We ran PBE+D3 on VMoO₅ (P4/n) (remark: D3 may have made this false) and found that its volume is 13.6 Å³ per atom. Experiment gives it a volume of 13.30 Å³/atom (diffraction).